First-principles data

Formula; Symmetry; System; Functional; Volume [Å^3/atom]; measured
Cd2Mg4S2Te3Se; Cm; -; DFT-PBEsol; 28.7; -
ordered Ta0.5Nb0.5S2; R3m; periodic 2/2 multilayer; HSE06+D3(BJ); 17.8; -
TaCo3 intermetallic; I4/mmm; -; DFT-PBEsol; 11.7; TaCo3 (Pm-3m): volume 12.36 Å³/atom (diffraction)
CaCe3S4 (calcium cerium sulfide); Cmmm; -; PET-OMat-S (machine-learned potential); 23.2; -
TaAs2 (tantalum arsenide); C2/m; -; DFT-PBEsol; 17.7; -
Y3ZrIr2Rh2 intermetallic; P4mm; periodic 2/2 multilayer; PET-OMAD-S (machine-learned potential); 18.9; -
TiMoS2Te2; P3m1; -; DFT (LDA); 20.9; -
TiNbAl2 intermetallic; P4/mmm; periodic 3/3 multilayer; PET-OMat-S (machine-learned potential); 16.6; -
ordered Ta0.5Nb0.5N; Pmma; periodic 3/3 multilayer; HISS; 10.4; -
InCu intermetallic; P63/mmc; -; DFT-r2SCAN; 18.6; -
ordered Ta0.5Nb0.5Pd; Pmma; periodic 1/1 multilayer; DFT-r2SCAN; 16.5; -
MnFeCo intermetallic; Cmme; periodic 2/2 multilayer; PET-OMat-S (machine-learned potential); 11.4; -